Calculated properties

WC gives tetragonal strontium tungstate a calculated direct band gap of 4.424 eV.

LDA gives CO2 (P42/mnm) (at 1.5 GPa) a calculated direct band gap of 6.817 eV.

HSE06+D3 gives ScSb3Se4Te2 (Cm) (-3% uniaxial strain along [010], other dimensions held) a calculated direct band gap of 1.179 eV.

PBE0 predicts that CdZnSe2 (Pna21) has a calculated direct band gap of 2.541 eV. Measurements on CdZnSe2 (alloy, F-43m) find a band gap of 2.1 eV (experimental value quoted from Adachi's 2009 compilation).

HSE06 predicts that rhombohedral Ti5Pt4NiGe5 (R3m, No. 160) (external pressure of 6 GPa) has a calculated direct band gap of 1.726 eV.

r2SCAN gives rhombohedral Ga6AlAs6Sb (R3m, No. 160) (biaxially strained by -3% in the (11-20) plane) (remark: doubtful: the gap is so narrow that the bands may be crossed or inverted) a calculated direct band gap of 0.142 eV.

LC-ωPBE gives AgCNS (C2/c) (-1.5% biaxial strain in the (100) plane, other dimensions held) a calculated direct band gap of 8.802 eV.

HSE06 predicts that wolframite-type magnesium tungstate (biaxially strained by -0.5% in the (001) plane) has a calculated direct band gap of 4.989 eV, an E(ε) − E(0) of 0.574 meV/atom and an average in-plane stress (tensile positive) of -1.369 GPa. Measurements on unstrained MgWO4 (wolframite, P2/c) find a band gap of 4.06 eV (direct, optical absorption).

r2SCAN+D4 predicts that hexagonal krypton (Kr) (P63/mmc, No. 194) has a calculated direct band gap of 8.042 eV. In experiments on Kr (solid, Fm-3m), the band gap is 11.6 eV (single crystal).

DD-PBE0 predicts that cubic sodium hexafluoroscandate (Na3ScF6) (Fm-3m, No. 225) has a calculated direct band gap of 11.42 eV and a median energy of optical excitations of 17.54 eV.

B3PW91 gives tetragonal Ag3InAl2Se6 (I-4, No. 82) (external pressure of 6 GPa) a calculated direct band gap of 2.254 eV.

DD-r2SCANH predicts that CS2 (R-3m) has a calculated direct band gap of 5.846 eV.